First-principles data

Crystal, Space group, System, Method, Result, measured
tetragonal platinum(II) sulfide, P42/m, -, r2SCAN+rVV10, atomic volume 17 Å^3/atom, PtS (P42/mmc): volume = 18.36 Å³/atom (diffraction)
BiGa7Al24N32, Cm, (110) surface, r2SCAN meta-GGA, surface energy per unit area 1.9 J m-2, -
orthorhombic Ba2Pt3, Cmce, -, r2SCAN meta-GGA, formation enthalpy -0.9 eV per atom, -
FeAsS, P21/c, neutral As vacancy, r2SCAN+rVV10, net magnetic moment of the vacancy supercell relative to the pristine supercell 1 μB, -
ScZn8Si7Sb16, I-4, -, HSEsol, calculated band gap Eg 0.0 eV, -
hexagonal Al3LaNi2, P6/mmm, "(10-10)-oriented surface, spin-restricted", r2SCAN meta-GGA, surface energy per unit area 1.3 J m-2, -
Y6MoO12, R-3, -, r2SCAN+rVV10, atomic volume 13 Å^3/atom, -
tetragonal Ni2Sn2Th, P4/nmm, "(211)-oriented surface, spin-restricted", r2SCAN meta-GGA, surface energy per unit area 1.3 J m-2, -